First-principles data

ZrRuN2 (R-3m)
functional: PBE
computed smallest valence-to-conduction band gap at the same k-point: 0.734 eV

In5NP3As (Imm2)
functional: HSE06
computed smallest valence-to-conduction band gap at the same k-point: 0.524 eV

orthorhombic SnSe (Pnma)
functional: MS2
computed smallest valence-to-conduction band gap at the same k-point: 0.697 eV
measured: smallest direct gap = 1.07 eV (orthorhombic (GeS-type, Pnma), single crystal, 20 K, photoreflectance)

SnBiSbTe4 (P2_1/m)
functional: PBE
computed smallest valence-to-conduction band gap at the same k-point: 0.222 eV

(10-10) NaLi2H3 surface (P-3m1), 10.5 Å thick film
functional: HSE06@PBE
computed smallest valence-to-conduction band gap at the same k-point: 3.408 eV

(001) HfZrO4 surface (P-42_1m), 12.9 Å thick film
functional: PBEsol
computed smallest valence-to-conduction band gap at the same k-point: 3.654 eV

ZnBi2Te4 (R-3m), nanosheet, 2-layer stack
functional: HSE06
computed smallest valence-to-conduction band gap at the same k-point: 0.913 eV

antifluorite K2O (Fm-3m), (110) surface, 9.0 Å film
functional: HSE06
computed smallest valence-to-conduction band gap at the same k-point: 1.994 eV

LaSi2NbO8 (I-4m2), (100) surface, 6.9 Å film
functional: PBEsol
computed smallest valence-to-conduction band gap at the same k-point: 2.725 eV

CuI (P3m1), nanosheet, 1L
functional: PBE+D3
computed smallest valence-to-conduction band gap at the same k-point: 2.376 eV
measured: bulk CuI (F-43m): band gap = 2.95 eV (298 K)

GaAl3PAs3 (Cm)
functional: PBE
computed smallest valence-to-conduction band gap at the same k-point: 1.393 eV

(010) Sc2GaN3 surface (Immm), 6.7 Å thick film
functional: PBEsol
computed smallest valence-to-conduction band gap at the same k-point: 1.009 eV

Rb3Bi, (0001)-cut slab, ca. 12 Å thick
functional: WC
remark: doubtful: the gap is so narrow that the bands may be crossed or inverted
computed smallest valence-to-conduction band gap at the same k-point: 0.242 eV

(010) InBr surface (Cmcm), 12.1 Å thick film
functional: PBE
computed smallest valence-to-conduction band gap at the same k-point: 1.848 eV
measured: bulk InBr (Cmcm): smallest direct gap = 2.33 eV (2 K, polarised reflection)

LiLaTiO4 (P4/nmm), (100) surface, 9.4 Å film
functional: PBE
computed smallest valence-to-conduction band gap at the same k-point: 2.351 eV

(11-20) Si3Ge2Sn surface (P3m1), 8.1-Å-thick slab passivated with hydrogen
functional: PBEsol
computed smallest valence-to-conduction band gap at the same k-point: 1.116 eV

Al2BN3 (Cmc21), (100) surface, 13.4 Å film
functional: r2SCAN+D4
computed smallest valence-to-conduction band gap at the same k-point: 3.337 eV

3R-MoSe2 (R3m), nanosheet, 4-layer stack
functional: HSE06@PBE
computed smallest valence-to-conduction band gap at the same k-point: 1.938 eV
measured: bulk MoSe2 (P63/mmc): smallest direct gap = 1.47 eV (single crystal, optical absorption)

(110) Sn2F3I surface (Cmcm), 8.1 Å thick film
functional: HSE06@PBE
computed smallest valence-to-conduction band gap at the same k-point: 3.497 eV

PtO2 (P63mc), sheet, 3 layers
functional: PBE0@PBE
computed smallest valence-to-conduction band gap at the same k-point: 4.273 eV

(110) chalcopyrite AgAlS2 surface (I-42d), 4.0 Å thick film
functional: HSE06
computed smallest valence-to-conduction band gap at the same k-point: 4.119 eV
measured: bulk AgAlS2 (I-42d): band gap = 3.13 eV (single crystal, room-temperature gap)

BiBr3 (P-31m), nanosheet, 1L
functional: HSE03
computed smallest valence-to-conduction band gap at the same k-point: 3.725 eV

SnS2 (I-42d)
functional: HSE06@PBE
computed smallest valence-to-conduction band gap at the same k-point: 2.784 eV
measured: SnS2 (CdI2 type (C6), P-3m1): smallest direct gap = 2.88 eV (direct transition, optical absorption)

(11-20) MgGeN2 surface (R3m), 6.4 Å thick film
functional: PBEsol
computed smallest valence-to-conduction band gap at the same k-point: 1.009 eV
measured: MgGeN2 (Pna21): band gap = 4.28 eV (film, optical transmittance)